When ordered Mg1.5Zn0.5IrSi (space group P3m1) is calculated with MS-PBEl, the N(E) within ~0.2 eV of EF is 0.208 states/eV per atom.
We ran MACE-MPA-0 (machine-learned potential) on Bi3InO (space group Pm-3m) and found that its cell volume per atom is 26.2 A^3/atom.
When Sr2MgAl (space group P4mm) is calculated with HSE06, the computed energy band gap is 0.00 eV.
When NS2O (space group P-1) (at 4 GPa) is calculated with rVV10 (remark: without LO-TO splitting), the highest-frequency Γ mode without LO–TO splitting is 1098 cm-1.
We ran r²SCAN on tetragonal PbTiO3 (space group P4mm) (+2.25% shear strain between [001] and [100]) and found that its strain energy per atom is 1.079 meV atom⁻¹ and its σ_shear is 1.164 GPa.
We ran r2SCAN+SOC on β-NiMn and found that its net magnetic moment μ is 2.38 μ_B/atom.
When LaAgZn2 (space group F-43m) is calculated with MACE-MPA-0 (machine-learned potential), the softest optical mode frequency at q = 0 (negative if unstable) is 72.61 cm-1.
When Mg2LaHg2 (space group Fmmm) is calculated with HSE06, the N(E) within ~0.4 eV of EF is 0.589 states/eV per atom and the maximum phonon frequency at Γ (simulation cell) is 256.3 cm-1.
When ScAgZnSn (space group Pmmm) is calculated with LAK, the E_f is -0.22 eV/atom.
We ran LDA on Ru2CuAl3 (space group P2/m) and found that its N(E) within ~0.4 eV of EF is 0.317 states/eV per atom.
When zinc-blende InSb (space group F-43m) (+1% uniaxial strain along [110]) is calculated with LDA, the cell volume per atom is 33.8 A^3/atom. In the lab, unstrained InSb (F-43m) shows a volume of 33.85 Å³/atom (diffraction).
We ran PBEsol on InAl2PAs2 (space group P3m1) (+1% uniaxial strain along [0001]) and found that its cell volume per atom is 23.8 A^3/atom.